Simulation summary

(11-20)-oriented GaAl2Sb3 surface (P3m1), 4.3 Å thin film
functional: DFT (PBEsol)
calculated direct band gap: 1.357 eV

MoSeTe (P6_3mc), sheet, layer number N = 1
functional: HSEsol
calculated direct band gap: 1.943 eV

SnGeBi4S8 (C2/m), sheet, 2 layers
functional: HSE06 hybrid DFT
calculated direct band gap: 1.180 eV

MgSn5O6 (Pmm2), sheet, layer number N = 1
functional: HSE06@PBE
calculated direct band gap: 3.546 eV

MoTe4Br (P-1), sheet, 2-layer
functional: r2SCAN meta-GGA
calculated direct band gap: 1.168 eV

WSSe (P3m1), sheet, 2-layer
functional: DFT (PBE)
calculated direct band gap: 1.706 eV
observed: WSSe (alloy, P63/mmc): optical gap 1.77 eV (1 layer, micro-photoluminescence peak)

(11-20)-oriented ordered ZnS0.5Se0.5 surface (P3m1), 3.9 Å thin film
functional: r2SCAN+D3(BJ)
calculated direct band gap: 3.451 eV

(1 0 0)-oriented ordered Sn0.5Si0.5O2 surface (Pmn2_1), 7.5 Å thin film
functional: HSE06+D3(BJ)
remark: doubtful: the cell's symmetry or starting geometry may have kept it from a lower structure
calculated direct band gap: 1.940 eV